hybrid DFT (HSE06) predicts that ordered Ba0.5Ca0.5TiO3 (Amm2) has a computed least direct gap of 4.15 eV, a computed band gap with spin-orbit coupling of 3.78 eV, a density of 5.03 g/cm³ and an energy above competing phases of 29 meV/atom.
Experimentally, BiIrSe (P213) has a density of 12.82 g/cm³ (pyrite type, 298 K, ordered, X-ray density). HSE06+D3 gives ullmannite-type BiIrSe a computed least direct gap of 1.69 eV, a computed band gap with spin-orbit coupling of 1.18 eV, a density of 13.26 g/cm³ and an energy above competing phases of -132 meV/atom.
r2SCAN+rVV10 gives Ag3ScCl6 (R-3) a computed least direct gap of 3.11 eV.
hybrid DFT (HSE06) predicts that ZnBeSe2 (I-42d) has a computed least direct gap of 3.60 eV, a computed band gap with spin-orbit coupling of 3.46 eV, a density of 4.86 g/cm³ and an energy above competing phases of 13 meV/atom.
hybrid DFT (HSE06) predicts that Rb3Y(BO3)2 (P-3m1) has a computed least direct gap of 4.36 eV.
hybrid DFT (HSE06) predicts that ordered Mg0.4Cd0.6Se (I-4m2) has a computed least direct gap of 2.25 eV.
Measurements on BiTaO4 (P-1) find a band gap of 2.77 eV (powder, UV-visible diffuse reflectance) and a band gap of 3.06 eV (powder, UV-vis diffuse reflectance). hybrid DFT (HSE06) gives triclinic BiTaO4 a computed least direct gap of 4.17 eV and a computed band gap with spin-orbit coupling of 3.78 eV.
HSEsol gives ordered BeSnAs0.5P1.5 (C2) a computed least direct gap of 1.48 eV, a density of 4.42 g/cm³ and an energy above competing phases of 14 meV/atom.
hybrid DFT (HSE06) predicts that Cu2CdSiSe4 (Pmn21) has a computed least direct gap of 1.58 eV, a density of 5.32 g/cm³ and an energy above competing phases of -23 meV/atom.
hybrid DFT (HSE06) predicts that orthorhombic PdSe2 has a computed least direct gap of 1.24 eV.
hybrid DFT (HSE06) predicts that ZnTiNb2O8 (P2) has a computed least direct gap of 4.21 eV.
hybrid DFT (HSE06) predicts that Na2ZnS2 (Ibam) has a computed least direct gap of 3.57 eV.
hybrid DFT (HSE06) gives rock-salt SrPo a computed least direct gap of 2.40 eV and a computed band gap with spin-orbit coupling of 1.37 eV.
hybrid DFT (HSE06) gives Y2O2Te (I4/mmm) a computed least direct gap of 3.04 eV, a density of 5.87 g/cm³ and an energy above competing phases of -102 meV/atom.
hybrid DFT (HSE06) predicts that KSmTe2 (R-3m) (remark: 4f levels left out) has a computed least direct gap of 2.77 eV and a computed band gap with spin-orbit coupling of 1.56 eV.
r2SCAN+rVV10 predicts that BeSiSb2 (I-42d) (no spin) has a computed least direct gap of 0.98 eV.